Simulation summary

We ran GGA-PBEsol on hcp niobium (space group P6_3/mmc) and found that its mean atomic volume is 18.0 Å3/atom. Experiment gives Nb (Im-3m) a volume of 17.98 Å³/atom (diffraction). When tetragonal Al6CaSc (space group P4/mmm) (ε_biax = +1.5% in the (001) plane) is calculated with PET-OMat-S (machine-learned potential), the mean atomic volume is 18.9 Å3/atom.